Simulation summary

formula & space group & case & functional & remark & volume per atom [Å³ per atom] & experimental value \\
\hline
CdPb$_{4}$Se$_{5}$ & I4/mmm, no. 139 & - & DFT-PBEsol & - & 27.3 & - \\
PtSeO$_{4}$ & Cmcm, no. 63 & - & HISS & - & 11.6 & - \\
Zr$_{2}$Ti$_{2}$CN$_{3}$ & R3m, no. 160 & uniaxial strain ∥ [0001]: +2.4% & DFT (r2SCAN) & - & 11.2 & - \\
Pd2CuSn & Pmmm & - & DFT-PBEsol & - & 15.1 & - \\
PtAg$_{6}$ & R-3m, no. 166 & pressure: 10 GPa & GFN1-xTB (tight binding) & - & 17.4 & - \\
Sc6CuTeSe & P-62c & - & DFT-PBEsol & - & 20.2 & - \\
AgS$_{2}$TaO$_{7}$ & Cmcm, no. 63 & biaxially strained by +0.8% in the (100) plane & PET-OMat-S+D3(BJ) (machine-learned potential) & - & 14.0 & - \\
CsO$_{2}$I & C2/c, no. 15 & - & DFT (r2SCAN) & - & 24.5 & - \\
NaLiSc2S4 & P3m1 & -3% biaxial strain in the (0001) plane & DFT (r2SCAN) & - & 18.4 & - \\
AuAlBrI3 & P1 & - & r2SCAN+D3(BJ) & doubtful: this method may have relaxed the cell to another structure than the given one & 38.2 & - \\
α-Fe$_{2}$O$_{3}$ & R-3c, no. 167 & pressure: 10 GPa & MACE-MPA-0 (machine-learned potential) & - & 10.2 & Fe2O3 (R-3c) at ambient pressure: volume 10.06 Å³/atom (diffraction) \\
Zr$_{6}$GaP$_{2}$ & P-62m, no. 189 & biaxially strained by +3% in the (0001) plane & PET-OMat-S (machine-learned potential) & - & 19.9 & - \\
Sr3MnN3 & P63/m & no spin & DFT (r2SCAN) & - & 19.2 & - \\
MgBeSi$_{2}$As$_{4}$ & I-4, no. 82 & biaxially strained by -1% in the (001) plane & hybrid DFT (HSE06) & - & 20.8 & - \\
Mn6S4SeTe & Cm & +1% uniaxial strain along [001] & SevenNet-0 (machine-learned potential) & not the ground state & 24.7 & - \\
MnFe$_{3}$Ge$_{4}$ & R3, no. 146 & - & PET-OMat-S (machine-learned potential) & - & 13.0 & - \\
NbFe$_{2}$Pd$_{8}$ & C2/m, no. 12 & - & DFT-PBEsol & - & 14.3 & - \\
CsPdC$_{2}$N$_{2}$Br & I4/mmm, no. 139 & - & PET-OMAD-S (machine-learned potential) & doubtful: it relaxed to a cell whose proportions differ from the given one's by over 8% & 24.5 & - \\
La2FeCoO6 & R-3 & - & PET-OMat-S+D3(BJ) (machine-learned potential) & - & 11.5 & - \\
Cd$_{6}$S$_{2}$SeTe$_{3}$ & P3m1, no. 156 & uniaxial strain ∥ [0001]: -1% & hybrid DFT (HSE06) & - & 30.7 & - \\
Hg$_{6}$STe$_{5}$ & P3m1, no. 156 & - & Stillinger-Weber (force field) & - & 32.1 & - \\
FePt$_{6}$Ag & I4/mmm, no. 139 & - & DFT-PBEsol & - & 14.8 & - \\
Zr$_{2}$PtIr$_{3}$Si$_{4}$ & P-4m2, no. 115 & - & DFT (r2SCAN) & - & 15.8 & - \\
Ta & Im-3m, no. 229 & biaxially strained by +1% in the (111) plane & DFT (r2SCAN) & - & 18.2 & unstrained Ta (Im-3m): volume 18.06 Å³/atom (diffraction) \\
CdMg$_{3}$S$_{4}$ & I-42m, no. 121 & - & hybrid DFT (HSE06) & - & 23.3 & - \\
Ge & C2/m, no. 12 & - & DFT (r2SCAN) & - & 24.5 & Ge (Fd-3m): volume 22.63 Å³/atom (diffraction) \\
Al4 Ge1 S10 Zr1 & Amm2 & - & DFT-PBEsol & - & 20.5 & - \\
In$_{3}$BP$_{4}$ & Imm2, no. 44 & - & GFN1-xTB (tight binding) & - & 23.8 & - \\
Ta$_{3}$Au$_{3}$Zn$_{3}$Al$_{2}$Ga & P-1, no. 2 & - & hybrid DFT (HSE06) & - & 16.0 & - \\
Hf5MnRh4 & P4/mmm & - & DFT (r2SCAN) & - & 16.8 & - \\
Au9CuAg2 & Cmmm & - & DFT-PBEsol & - & 16.5 & - \\
Ir$_{3}$AgCu$_{4}$ & Pmm2, no. 25 & - & DFT-PBEsol & - & 13.2 & - \\